RuSn2 in I4/mcm, no. 140, manganese-for-tin substitution, 1 in every 16 substituted by PBEsol -> DOS near EF (about ±0.4 eV) 0.664 states/eV per atom, spin polarisation in the vicinity of the Fermi level 3.56 %, net magnetic moment of the simulation cell (spin only) 3.384 Bohr magnetons, highest spin moment of any atom 3.704 Bohr magnetons
In3Ga3STe5, neutral gallium vacancy (next to 1 In and 3 Te) in a sheet, supercell of 60 atoms by LDA (remark: doubtful) -> electron affinity (EA) 5.16 eV
Sr3Rh2Cu in R-3c, no. 167, neutral copper interstitial, pure-element reservoirs, 24-atom supercell by r2SCAN+SOC (remark: doubtful: it includes the strain energy of another functional's geometry) -> energy of formation 0.60 eV
UMnO4 in Imma, no. 74 by PBEsol+SOC (remark: doubtful: the moment doesn't fit the electron count, so bands are partly filled on this k-mesh) -> highest spin moment of any atom 4.076 Bohr magnetons, maximum absolute site-resolved orbital moment m_orb 0.511 Bohr magnetons
Ru2CoNiGe4 in Cm, no. 8, (010) surface, 7.5 Å thin film by vdW-DF-cx -> DOS near EF (about ±0.2 eV) 0.598 states/eV per atom
Hf2Ni9Sn in P4/mmm, no. 123, neutral hafnium vacancy, supercell of 48 atoms by PBEsol -> DOS near EF (about ±0.4 eV) 0.868 states/eV per atom
CaPb2SnS4 in P2/m, no. 10 by r2SCAN (remark: doubtful) -> CBM effective mass 0.14 m_0
alpha2-trititanium aluminide, magnesium-for-aluminum substitution, 1 in every 6 substituted by PET-OMat-S (machine-learned potential) -> substitutional energy 1.66 eV
chalcopyrite zinc silicon diarsenide by DD-RSH-CAM -> calculated widest DOS gap near the Fermi level EF 1.809 eV, calculated ε(lowest unoccupied) − ε(highest occupied) 1.809 eV; vs measured: band gap = 1.7 eV
CoAg3Zn4 in P4/mmm, no. 123, (110) surface, 6.0 Å thin film by HSE06 (remark: doubtful) -> DOS near EF (about ±0.2 eV) 0.303 states/eV per atom
SnReS4 in Pmma by rev-vdW-DF2 -> volume 20.2 Å³ per atom
ZrSn2S3Se3 in P3m1, no. 156, chlorine-for-sulfur substitution (site 3 of 3), 1 in every 12 substituted by r2SCAN+D3(BJ) (remark: doubtful) -> calculated widest DOS gap near the Fermi level EF 0.658 eV
CaTiGeO5 in C2/c, no. 15, vanadium-for-titanium substitution, 1 in every 4 substituted by HSE06 -> calculated ε(lowest unoccupied) − ε(highest occupied) 3.289 eV, net magnetic moment of the simulation cell (spin only) 1 Bohr magnetons, highest spin moment of any atom 0.846 Bohr magnetons
Y3Ge2 in P4/mbm, no. 127, (100) surface, 7.5 Å thin film by r2SCAN -> average nearest-neighbor distance 2.748 Å, slab thickness between the outermost nuclei 6.074 Å, separation of the closest pair of atoms 2.548 Å
Rb2AgVSe4 in Fddd, no. 70, (100) surface, 5.9 Å thin film by HSE06 -> net spin moment 0.12 Bohr magnetons per atom
Ni5Pd3Au6Al2 in C2, no. 5 by PBEsol -> volume 14.0 Å³ per atom